PBEsol predicts that ZrAl (R-3m) has a formation energy per atom of -0.50 eV/atom. In the lab, ZrAl (Cmcm) shows a formation enthalpy of -106 kJ/mol (Knudsen effusion). r2SCAN predicts that SrAc2O4 (R3m) has a formation energy per atom of -3.32 eV/atom. r2SCAN gives PbCdTi2O6 (R-3) a formation energy per atom of -2.53 eV/atom. r²SCAN+rVV10 predicts that Sc2CSe (R-3m) has a formation energy per atom of -1.41 eV/atom. PBE gives AgF3 (R-3c) a formation energy per atom of -1.02 eV/atom. PBE gives AgHgF7 (C2/c) a formation energy per atom of -0.97 eV/atom. r2SCAN predicts that ZrTi3Fe8 (P-4m2) has a formation energy per atom of -0.21 eV/atom. r²SCAN+rVV10 gives KHCO3 (P21/c) a formation energy per atom of -1.66 eV/atom. In the lab, it shows a formation enthalpy of -963.2 kJ/mol (298 K). r2SCAN predicts that tetragonal PrVO4 (I41/amd) has a formation energy per atom of -3.23 eV/atom. r²SCAN+U+rVV10 gives VMoO5 (P4/n) a formation energy per atom of -2.13 eV/atom. r²SCAN+U gives Co3O2(BO3) (P2/m) a formation energy per atom of -1.66 eV/atom. r²SCAN+U predicts that double perovskite Sr2CoNbO6 (Fm-3m) has a formation energy per atom of -2.80 eV/atom. r2SCAN predicts that geikielite (MgTiO3) (R-3) has a formation energy per atom of -3.26 eV/atom. In the lab, it shows a formation enthalpy of -1570 kJ/mol (298 K, Kubaschewski's thermochemical tables). r2SCAN predicts that Sr3La2Al2O8(O2) (I4/mmm) has a formation energy per atom of -3.18 eV/atom. r2SCAN gives NaBaFe2O6 (P4/mmm) a formation energy per atom of -1.74 eV/atom. r2SCAN predicts that ScMnSi (P-62m) (no spin) has a formation energy per atom of -0.37 eV/atom. r²SCAN+U gives FeScF6 (Imma) a formation energy per atom of -3.43 eV/atom. r2SCAN gives Pd2In (P63/mmc) a formation energy per atom of -0.54 eV/atom. As measured, Pd2In (Pnma) has a formation enthalpy of -181.2 kJ/mol (powder, 320 K, liquid-tin solution calorimetry). r²SCAN+rVV10 gives Na2(HF2)F2 (P2/m) a formation energy per atom of -2.20 eV/atom. r2SCAN gives Tl2Sn3Se4 (Cm) a formation energy per atom of -0.42 eV/atom. r2SCAN predicts that LiLuBeAs2 (P3m1) has a formation energy per atom of -0.94 eV/atom. PBE gives Zr2CuAl5 (I4/mmm) a formation energy per atom of -0.48 eV/atom. r²SCAN+rVV10 predicts that BiPtTeCl (Pca21) has a formation energy per atom of -0.51 eV/atom. r2SCAN gives VO2 (C2/m) a formation energy per atom of -2.54 eV/atom. In the lab, VO2 (α) shows a formation enthalpy of -714.1 kJ/mol (298 K).